Simulation summary

crystal & space group & system & functional & remark & result & expt. \\
\hline
Pd$_2$NiCd & Pmm2, No. 25 & AFM, alternating (001) planes & DFT (LDA) & - & max. atomic spin moment m$_s$ 0.279 μ_B; total energy relative to the FM-initialised calculation 0.77 meV per Ni atom & - \\
beta-V2N & P-31m & -0.5% uniaxial strain along [11-20] & revPBE & - & density of states within about 0.2 eV of the Fermi energy 0.538 states/eV per atom & - \\
HfGeO$_4$ & Cmmm, No. 65 & +5.4% shear deformation between [001] and [100] & DFT-PBE & - & total energy per atom referenced to zero strain 15.38 meV atom⁻¹; stress in shear 7.963 GPa & - \\
ZrHf$_3$Si$_4$ & Pc, No. 7 & - & DFT-PBEsol & - & E$_f$ -0.93 eV per atom & - \\
Cs$_4$NiAs$_2$Cl$_{12}$ & R$\bar{3}$m, No. 166 & - & SevenNet-0 (machine-learned potential) & without LO-TO splitting & highest-frequency Γ mode without LO–TO splitting 285 cm⁻¹ & - \\
LiNa$_5$S$_6$ & Amm2, No. 38 & - & PET-MAD-S 1.6 (machine-learned potential) & without LO-TO splitting & highest-frequency Γ mode without LO–TO splitting 470 cm⁻¹ & - \\
ZrTiGe2Si2 & F222 & -0.75% biaxial strain in the (001) plane & DFT-PBEsol & - & cell volume per atom 15.8 A^3/atom & - \\
W$_3$MoTe$_8$ & P$\bar{6}$m2, No. 187 & - & r²SCAN+rVV10 & - & C$_{33}$ 44.13 GPa; C$_{44}$ 18.85 GPa; Poisson's ratio (Voigt–Reuss–Hill average) 0.187 & - \\
LuGaO$_3$ & R3c, No. 161 & - & DFT (LDA) & without LO-TO splitting & highest-frequency Γ mode without LO–TO splitting 672 cm⁻¹ & - \\
TiVO$_4$ & R$\bar{3}$m, No. 166 & - & CHGNet 0.3.0 (machine-learned potential) & - & lowest zone-center optical phonon frequency (negative if imaginary) -173.4 cm⁻¹ & - \\
antiperovskite Ti$_3$AlN & - & (001)-plane biaxial strain: +0.75% & DFT-PBEsol & - & total energy per atom referenced to zero strain 0.479 meV atom⁻¹; average in-plane stress (σ$_{xx}$ + σ$_{yy}$)/2 (tensile > 0) 1.285 GPa & - \\
HfZrC$_2$ & R$\bar{3}$m, No. 166 & [1$\bar{1}$00] axis strained uniaxially by -2.4% & DFT-PBE & - & lattice parameter c 16.30 Å; density 9.658 g/cm^3; average nearest-neighbor distance 2.305 Å; shortest Zr–X distance (X in the first shell) 2.322 Å; longest Zr bond length in the first coordination shell 2.350 Å; average Poisson strain 0.525 % & - \\
GaB$_2$N$_3$ & C2/m, No. 12 & - & rev-vdW-DF2 & doubtful & m$_h$* (harmonic average over directions) 0.812 m0 & - \\
BaSrZr$_2$O$_6$ & P4/mmm, No. 123 & - & DFT-PBEsol & - & E$_f$ -3.38 eV per atom & - \\
B2 TiRu & - & (110)-plane biaxial strain: +1.6% & DFT (LDA) & - & density of states within about 0.2 eV of the Fermi energy 0.277 states/eV per atom; Fermi-surface average of v$_F$ 6.476 10⁵ m/s & - \\
MgCd4S3Se2 & Cm & on the lattice of MgPb4S3Se2 & PBE0@PBE & - & calculated lowest direct bandgap 2.382 eV & - \\
TiSi & Cmmm, No. 65 & +1.6% strain along [001], no Poisson relaxation & LDA (VWN) & - & density of states within about 0.2 eV of the Fermi energy 0.571 states/eV per atom & - \\
Au$_5$Ga & R32, No. 155 & +2% equibiaxial strain in (11$\bar{2}$0), other strain components zero & DFT-PBEsol & - & average nearest-neighbor distance 2.888 Å; shortest Ga–X distance (X in the first shell) 2.882 Å; longest Ga bond length in the first coordination shell 2.957 Å & - \\
Mn$_2$FeCo$_3$Ni$_6$ & Pmm2, No. 25 & (001)-plane biaxial strain: +1.6% & DFT-PBEsol & - & magnetic moment per atom 1.42 Bohr magnetons per atom & - \\
ZrO2 & Pca21 & -1% biaxial strain in the (001) plane & DFT-PBEsol & - & cell length a 5.206 Å; length of lattice vector b 5.004 Å; lattice parameter c 5.108 Å; density 6.151 g/cm^3; average nearest-neighbor distance 2.060 Å; shortest Zr–X distance (X in the first shell) 2.028 Å & ZrO2 (Pca21): a = 5.26, b = 5.068, c = 5.077 Å (diffraction, on the paper's own axes); unstrained ZrO2 (α, monoclinic, P21/c): density = 5.68 g/cm³ (293 K) \\
Sn$_5$C$_4$Ge & R3m, No. 160 & - & rVV10 & - & density of states within about 0.2 eV of the Fermi energy 0.253 states/eV per atom & - \\
oldhamite (CaS) & - & - & DFT-r2SCAN & - & E$_f$ -2.48 eV per atom & formation enthalpy = -482 kJ/mol (cubic) \\
RuNiSi$_4$ & R$\bar{3}$m, No. 166 & at a pressure of 2.5 GPa & DFT-r2SCAN & - & cell volume per atom 13.7 A^3/atom & - \\
MnBiS$_2$Cl & C2/m, No. 12 & (001)-plane biaxial strain: +2% & BLYP+U & - & electron effective mass m* 0.43 m0 & - \\